DFT results

* Ge4 Hf1 O8 Sn1 (space group P2/m): PBEsol me* 0.59 mₑ
* zinc-blende scandium(III) nitride: PBEsol computed energy gap 2.35 eV; vs experimental value: ScN (Fm-3m): band gap 0.9 eV
* cadmium gallium oxide (CdGa2O4) (space group R3m), shear strain of +4.5% between the [1-100] and [0001] directions: PBE (remark: doubtful) hole effective mass mh* harmonically averaged over directions 2.168 mₑ
* Ni6GaSn (space group P-6m2): SevenNet-l3i5 (machine-learned potential) (remark: without LO-TO splitting) highest optical phonon frequency at Γ 278 cm^-1
* Eu10 Hg3 Ru1 (space group P6_3/mmc): PBE+U average volume per atom 35.3 Å^3/atom
* 2H-WSSe, biaxial ε∥ = -1%, (0001) plane: LDA me* 0.42 mₑ
* Ba1 Hf2 O6 Sr1 (space group P4/mmm): vdW-DF-cx average volume per atom 14.2 Å^3/atom
* Cd3 S2 Te1 (space group P3m1): HSE06 computed lowest direct bandgap 0.699 eV
* As1 Au1 Li2 S4 (space group P-42m): PET-OMat-S (machine-learned potential) (remark: without LO-TO splitting) highest optical phonon frequency at Γ 364 cm^-1
* Hf1 O8 Sn3 (space group Cmmm): HSE06 computed lowest direct bandgap 3.598 eV
* Ni3Cu4 (space group I4/mmm): vdW-DF-C09 total magnetic moment per atom 0.11 Bohr magnetons per atom
* C7 Ge3 Si2 (space group Cm): PBE density of states N(E) averaged over approximately EF ± 0.4 eV 0.169 states/eV per atom
* NbMoGe2Si2 (space group F222): r²SCAN average volume per atom 14.9 Å^3/atom
* barium orthoplumbate (Ba2PbO4) (space group Pbam): PBEsol average volume per atom 17.5 Å^3/atom; vs experimental value: Ba2PbO4 (I4/mmm): volume 17.53 Å³/atom (diffraction)
* caesium magnesium chloride (CsMgCl3) (space group R-3m): HSE06 computed energy gap 6.55 eV; vs experimental value: CsMgCl3 (P63/mmc): band gap 8.5 eV
* O6 Sr2 Ti1 V1 (space group P4/mmm): PET-OMat-S (machine-learned potential) average volume per atom 12.1 Å^3/atom
* thallium monotelluride (TlTe) (space group I4/mcm): PET-OMat-S (machine-learned potential) average volume per atom 35.0 Å^3/atom; vs experimental value: TlTe (P42/nmc): volume 31.97 Å³/atom (diffraction)
* B2 N1 P1 (space group P-6m2): LDA me* 0.08 mₑ
* Ga2 N3 Sc1 (space group P3m1): PBEsol theoretical density 5.087 g/cm³, mean distance to the closest neighbouring atom 1.969 Å, unit cell dimension a 3.259 Å, unit-cell edge length c 8.037 Å, average distance from the Ga site to its 4 nearest neighbors 1.974 Å
* As2 Ga1 In4 Sb3 (space group Imm2), lattice parameters set to In4GaSb3P2 values: r²SCANh computed lowest direct bandgap 0.690 eV
* Cd1 O6 Zn5 (space group P3m1): PBE average volume per atom 13.0 Å^3/atom
* Hg1 Na2 (space group I4/mcm): PBE average volume per atom 30.5 Å^3/atom
* C15 CaAl2, at a pressure of 2 GPa: PBE density of states N(E) averaged over approximately EF ± 0.2 eV 0.444 states/eV per atom
* HfNbO4 (space group Pc): MACE-MPA-0 (machine-learned potential) frequency of the lowest Γ-point optical mode (negative values denote imaginary frequencies) 88.17 cm^-1
* Ag1 Cu2 Ni3 Sn2 (space group Pmm2): PBE unit cell dimension a 4.355 Å, lattice parameter b 5.720 Å, unit-cell edge length c 4.661 Å, theoretical density 9.274 g/cm³, mean distance to the closest neighbouring atom 2.649 Å, smallest first-neighbour distance of copper 2.636 Å
* Mo1 W1 (space group Ama2), biaxial ε∥ = +0.8%, (010) plane: r²SCAN longest W–X distance (X = first-shell neighbor) 3.122 Å, ε⊥ (normal to the (010) plane) -0.713 %
* hcp Pt (space group P63/mmc): PBEsol (remark: doubtful) density of states N(E) averaged over approximately EF ± 0.2 eV 1.891 states/eV per atom
* Ga3 In1 N4 (space group Cm), biaxial ε∥ = -1%, (100) plane: PBE hole effective mass mh* harmonically averaged over directions 0.306 mₑ, total energy per atom referenced to zero strain 2.834 meV atom⁻¹, direction-averaged in-plane stress σip (positive for tension) -3.468 GPa
* Nb1 O8 Ti2 V1 (space group Cm), biaxial ε∥ = -2%, (001) plane: PET-OMat-S+D3(BJ) (machine-learned potential) total energy per atom referenced to zero strain 10.68 meV atom⁻¹, direction-averaged in-plane stress σip (positive for tension) -6.756 GPa
* Ge1 O4 Si1 (space group Cmmm), at a pressure of 1.5 GPa: PBEsol longest Si–X distance (X = first-shell neighbor) 1.797 Å, relative volume change -0.575 %
* Au10CdSn (space group C2), +1.5% biaxial strain in the (001) plane, other dimensions held: PBE density of states N(E) averaged over approximately EF ± 0.4 eV 0.297 states/eV per atom, total energy per atom referenced to zero strain 6.586 meV atom⁻¹, direction-averaged in-plane stress σip (positive for tension) 3.687 GPa
* Fe2 Mn1 (space group P-3m1), biaxial ε∥ = -1.5%, (0001) plane: LDA frequency of the lowest Γ-point optical mode (negative values denote imaginary frequencies) 164.2 cm^-1